DFT results

ZnAgAu₂ (P4/mmm) by HSE06 hybrid DFT -> min. optical phonon freq. at Γ (imag. as negative) 63.24 cm-1
Fe₆SiGe₂ (P-62m) by MACE-MPA-0 (machine-learned potential) -> bulk modulus 161 GPa
Ba₄AsTe₂I (I4/mmm) by MS-PBEl -> me* 0.39 mₑ
LuSb2O4Cl (P4/mmm), +2.4% biaxial strain in the (100) plane by HSE06 hybrid DFT -> theoretical direct band gap 2.549 eV
ZnZr₄Sc (Cmmm) by DFT (PBEsol) -> D(E) averaged from about 0.2 eV below to about 0.2 eV above EF 1.109 states/eV per atom, polycrystalline shear modulus in the Voigt-Reuss-Hill approximation 29.10 GPa, Young's modulus (Voigt–Reuss–Hill average) 78.54 GPa, Poisson's ratio (Voigt–Reuss–Hill average) 0.350, longitudinal sound speed in the polycrystalline material 4.466 km/s, transverse sound velocity vt of the polycrystalline aggregate 2.148 km/s
In₂La₃ (Immm), -3.6% biaxial strain in the (010) plane by r2SCAN meta-GGA -> D(E) averaged from about 0.2 eV below to about 0.2 eV above EF 0.728 states/eV per atom, total energy per atom referenced to zero strain 18.61 meV atom⁻¹, half-trace of the in-plane stress tensor (compression negative) -2.732 GPa
Sr₂LiNSe (P4/mmm) by TPSS -> theoretical direct band gap 0.375 eV
cubic zinc peroxide, -1.5% biaxial strain in the (001) plane by DFT (PBEsol) (remark: without LO-TO splitting) -> highest optical phonon frequency at Γ 877 cm-1
GaMo₂ (I4/mmm) by WC -> D(E) averaged from about 0.2 eV below to about 0.2 eV above EF 0.859 states/eV per atom, mean Fermi speed 3.274 10⁵ m/s
Zn₂Hg₂STe₃ (Pm), at 2 GPa by Stillinger-Weber (force field) -> average volume per atom 27.4 A^3/atom
Cd4HgSeTe4 (R3m) by DFT (PBEsol) -> polycrystalline shear modulus in the Voigt-Reuss-Hill approximation 14.11 GPa, Young's modulus (Voigt–Reuss–Hill average) 38.16 GPa, elastic modulus C11 65.81 GPa, elastic modulus C12 33.54 GPa, elastic modulus C13 29.53 GPa, elastic modulus C33 69.69 GPa
EuIn2O4I (P4/mmm) by HSE06 hybrid DFT (remark: without LO-TO splitting) -> highest optical phonon frequency at Γ 567 cm-1
CaLaAuCu (Amm2), on the lattice of CaLaPdCu by DFT (PBEsol) -> D(E) averaged from about 0.2 eV below to about 0.2 eV above EF 0.734 states/eV per atom, mean Fermi speed 3.564 10⁵ m/s
alpha-cadmium diphosphide, -0.5% uniaxial strain along [010] by r2SCAN50 -> theoretical energy band gap 4.26 eV; vs experimental value: unstrained CdP2 (P43212): band gap = 2.06 eV (single crystal, 300 K)
ZrTi2Pt3Si3 (P3m1) by SCAN+rVV10 -> ΔHf -1.23 eV/atom
Ti2TaBi (P4/mmm) by HSE06 hybrid DFT -> ΔHf -0.14 eV/atom